DFT results

When In3Ag5O4 (space group #6) is calculated with SCAN (remark: doubtful: it includes the strain energy of another functional's geometry), the formation energy from the elements is -0.48 eV atom⁻¹.
When Fe3Co2Ni7 (space group #47) (-2% biaxial strain in the (001) plane) is calculated with PBE, the near-Fermi-level density of states (DOS, window half-width ≈ 0.4 eV) is 0.827 states/eV per atom, the spin polarization near the Fermi level is -55.18 %, the largest local spin magnetic moment μ_spin is 2.781 μB, the strain energy is 7.477 meV/atom and the average in-plane stress (tensile positive) is -5.548 GPa.
We ran LDA on RuCoNiSi6 (space group Imm2) (at 16 GPa) and found that its near-Fermi-level density of states (DOS, window half-width ≈ 0.2 eV) is 0.305 states/eV per atom.
We ran PBE on InAl2PAs2 (space group #44) and found that its formation energy from the elements is -0.41 eV atom⁻¹.
When WSiC2 (space group #8) (-0.8% biaxial strain in the (001) plane) is calculated with r²SCAN, the near-Fermi-level density of states (DOS, window half-width ≈ 0.4 eV) is 0.311 states/eV per atom, the strain energy is 2.489 meV/atom and the average in-plane stress (tensile positive) is -4.193 GPa.
We ran revTPSS on ordered In1.5Ga0.5S3 (space group #146) (-3% biaxial strain in the (0001) plane) and found that its electron effective mass is 0.09 m0.
We ran rev-vdW-DF2 on GePbCSn (space group R3m) and found that its crystal density is 7.034 g/cm³, its ⟨dNN⟩ is 2.358 Å, its lattice parameter a is 4.058 Å, its unit-cell parameter c is 20.39 Å and its average distance from the Pb site to its 3 nearest neighbors is 2.444 Å.
We ran LDA on TiSb (space group #194) (started as wurtzite) (remark: doubtful: it includes the strain energy of another functional's geometry) and found that its E − E(P63/mmc) is 423.4 meV/atom.
When GaB5As6 (space group #25) (-1% uniaxial strain along [001]) is calculated with PBEsol, the strain energy is 1.009 meV/atom and the tension-positive uniaxial stress is -1.985 GPa.
We ran PET-OMat-S (machine-learned potential) on ordered Cd0.5Hg0.5S (space group #156) and found that its isotropic shear modulus μ (Hill approximation) is 16.41 GPa, its polycrystalline Young's modulus (Hill) is 44.48 GPa, its single-crystal elastic constant C11 is 74.09 GPa, its single-crystal elastic constant C12 is 43.38 GPa, its single-crystal elastic constant C13 is 35.49 GPa and its single-crystal elastic constant C33 is 85.22 GPa.
When SiSSe (space group #156) is calculated with HSE06, the theoretical minimum direct energy gap is 2.268 eV.
When EuRhBC (space group #76) is calculated with PBE+U, the lattice parameter a is 4.161 Å and the unit-cell parameter c is 14.61 Å.
We ran PET-OMat-S (machine-learned potential) on CuPdNiSn (space group #216) and found that its single-crystal elastic constant C11 is 132.5 GPa, its single-crystal elastic constant C12 is 147.6 GPa and its single-crystal elastic constant C44 is 61.30 GPa.
When NiCoSi4 (space group #166) is calculated with PBE, the crystal density is 4.899 g/cm³, the ⟨dNN⟩ is 2.311 Å, the lattice parameter a is 3.805 Å, the unit-cell parameter c is 18.65 Å and the average distance from the Ni site to its 8 nearest neighbors is 2.349 Å.
When RbNa2V3O9 (space group #2) is calculated with PBE+U, the magnetic moment is 0.00 μB/atom.
We ran PET-OMat-S (machine-learned potential) on HfSn3O8 (space group #47) (+4.5% biaxial strain in the (010) plane) and found that its V/N is 13.6 Å³ per atom.
We ran PBE+D3(BJ) on KYInTaO6 (space group #99) (on the lattice of KYBiTaO6) and found that its ⟨dNN⟩ is 2.151 Å and its average distance from the In site to its 5 nearest neighbors is 2.178 Å.
We ran PET-MAD-S 1.6 (machine-learned potential) on Si4CGe3 (space group #6) (+2.4% uniaxial strain along [001]) and found that its strain energy is 6.817 meV/atom and its tension-positive uniaxial stress is 4.835 GPa.
When Ga3As2Sb (space group I-4m2) is calculated with PET-OMAD-S (machine-learned potential), the incompressibility is 57 GPa.
When TiFeO3 (space group #161) is calculated with PBEsol, the V/N is 10.1 Å³ per atom. In the lab, TiFeO3 (R-3) shows a volume of 10.53 Å³/atom (diffraction).
When Fe3C (space group #62) is calculated with r²SCAN, the magnetic moment is 1.60 μB/atom. As measured, Fe3C (Pnma) has a saturation moment per atom of 1.2 μB (cementite, 291 K, average per Fe atom at 18 C).
When a 2D sheet of GaSe (+1.6% biaxial strain in its plane) is calculated with PBEsol, the IP is 5.80 eV.
We ran PBEsol on BaCuGaP2 (space group #119) (+1% uniaxial strain along [100]) (remark: doubtful) and found that its mean transverse normal strain is -0.255 %.
When TaMoSe3Te (space group P3m1) is calculated with PBE+D3(BJ), the V/N is 21.5 Å³ per atom.
We ran PBEsol on ordered Cd0.4Zn0.6Se0.2Te0.8 (space group #160) (-2.4% uniaxial strain along [1-100]) and found that its electron effective mass is 0.07 m0.
When Ca2OsH6 (space group #225) (-1% biaxial strain in the (110) plane) is calculated with PBEsol, the crystal density is 5.101 g/cm³, the ⟨dNN⟩ is 1.889 Å, the distance from calcium to the closest atom in its first coordination shell is 2.502 Å, the d_max from Ca to its first coordination shell is 2.542 Å and the lattice strain perpendicular to the (110) planes is 0.596 %.
When Li2MnF6 (space group #136) is calculated with PBE, the lattice parameter a is 4.657 Å, the unit-cell parameter c is 8.926 Å, the crystal density is 3.136 g/cm³ and the ⟨dNN⟩ is 1.881 Å.
We ran PBE on PbRuS4 (space group #65) and found that its theoretical electronic band gap is 0.00 eV.
We ran PET-OMat-S (machine-learned potential) on FeCo3Se8 (space group #148) and found that its V/N is 16.6 Å³ per atom.
When SnGe3 (space group P-3m1) is calculated with LDA, the V/N is 24.5 Å³ per atom.
We ran LDA on Mg2Cu (space group P6222) and found that its near-Fermi-level density of states (DOS, window half-width ≈ 0.4 eV) is 0.321 states/eV per atom.
We ran PBEsol on Pb3Si5 (space group #25) (remark: without LO-TO splitting) and found that its highest Γ-point phonon frequency is 442 1/cm.